First-principles data

r2SCANh gives Sr16Zr3Ti11Sb2O48 (P1) a formation energy of -3.32 eV/atom.
r2SCAN predicts that NaSrHO (No. 38) has a formation energy of -1.59 eV/atom.
r2SCAN gives TaOsIrZn (No. 216) a formation energy of -0.46 eV/atom.
r2SCAN predicts that Ti2Ta2C3 (No. 12) has a formation energy of -0.86 eV/atom.
r2SCAN gives YZrPt2 (No. 38) a formation energy of -1.22 eV/atom.
r2SCAN gives Bi8Ge3O18 (P1) a formation energy of -1.41 eV/atom.
r2SCAN+U+rVV10 gives Cu2WO4 (No. 2) a formation energy of -1.43 eV/atom.
r2SCAN+rVV10 gives RbGa2AlF8 (Cmme) a formation energy of -3.11 eV/atom.
r2SCAN gives Zr2Ge2As (Amm2) a formation energy of -0.85 eV/atom.
r2SCAN predicts that Zr8Ge8Sb2AsTe5 (No. 35) has a formation energy of -0.80 eV/atom.
r2SCAN predicts that ordered Ge0.25Si0.75C (No. 121) has a formation energy of -0.13 eV/atom.
r2SCAN predicts that NaY2F7 (No. 166) has a formation energy of -4.14 eV/atom.
HSE06+D3 predicts that KMgAs (No. 129) has a formation energy of -0.84 eV/atom.
r2SCAN gives ZrHS (No. 129) a formation energy of -1.17 eV/atom.
r2SCAN predicts that Sc4Pt7Si2 (No. 55) has a formation energy of -1.26 eV/atom.
r2SCAN predicts that ordered Na0.875Li0.125 (No. 225) has a formation energy of 0.02 eV/atom.
r2SCAN+rVV10 gives W5NiSi10P20 (No. 36) a formation energy of -0.28 eV/atom.
r2SCAN gives PbGeWO5 (No. 12) a formation energy of -1.76 eV/atom.
r2SCAN gives MgPtO2(OH)2 (No. 15) a formation energy of -1.45 eV/atom.
r2SCAN+rVV10 gives InNbMoO7 (P21/m) a formation energy of -2.29 eV/atom.
r2SCAN predicts that Nb2SiCAs2 (P-4m2) has a formation energy of -0.18 eV/atom.
r2SCAN predicts that Li2MgSiTe2Se2 (No. 7) has a formation energy of -0.94 eV/atom.
r2SCAN gives Pb2PtSe2 (No. 1) a formation energy of -0.47 eV/atom.
Experimentally, Ta3N5 (Cmcm) has a formation enthalpy of -849.8 kJ/mol, or -1.101 eV/atom (powder, high-temperature oxide melt drop solution calorimetry). PBEsol gives orthorhombic Ta3N5 a formation energy of -1.15 eV/atom.